Simulation summary

compound; space group; case; theory; remark; result; observed
hexagonal ordered Ta₀.₂₅Nb₀.₇₅N; P-6m2; -; GGA-PBEsol; -; density of states within about 0.2 eV of the Fermi level 0.193 states/eV per atom; -
rhombohedral InAlO₃; R3c; +2.25% (0001) biaxial strain, out-of-plane dimension fixed; HSE06@PBE; -; calculated band gap 3.73 eV; -
tetragonal BaSrPCl; P4/mmm; -; PET-OMat-S (machine-learned potential); -; lowest optical phonon at the zone centre (negative if imaginary) 45.25 cm⁻¹; -
alpha-Sr₃P₂O₈; -; -; WC; -; hole mass (harmonic mean over directions) 1.855 m_e; -
rhombohedral InGa₂N₃; R3; (0001)-plane biaxial strain: -1.2%; GGA-PBE; -; electron effective mass 0.09 electron masses; -
La2FeAlO6; P4/mmm; -; PBE+U; doubtful; largest spin moment on one atom 4.189 μB; -
orthorhombic bismuth sesquioxide (Bi₂O₃); Fdd2; (010)-plane biaxial strain: +1%; GGA-PBEsol; -; volume 16.6 Å³ per atom; unstrained Bi2O3 (P-421c): volume = 16.91 Å³/atom (diffraction)
tetragonal KLiSnN₂; P-4m2; +1% (100) biaxial strain, out-of-plane dimension fixed; r²SCAN; -; calculated band gap 0.80 eV; -
rutile titanium(IV) oxide; -; -; PBE0; -; calculated smallest direct gap 4.048 eV; smallest direct gap = 3.2 eV (rutile)
SnSe; -; sheet; PET-MAD-S 1.6 (machine-learned potential); doubtful: it relaxed to a cell whose proportions differ from the given one's by over 8%; mean in-plane Young's modulus of the sheet 19.13 N/m; -
tetragonal Pb₂HfNbO₆; P4/mmm; -; MACE-MPA-0 (machine-learned potential); -; volume 14.1 Å³ per atom; -
HfNb2CN2; P3m1; +1.5% biaxial strain in the (0001) plane; SevenNet-0 (machine-learned potential); -; "energy relative to the unstrained cell 5.145 meV/atom; mean in-plane stress, positive in tension 4.823 GPa"; -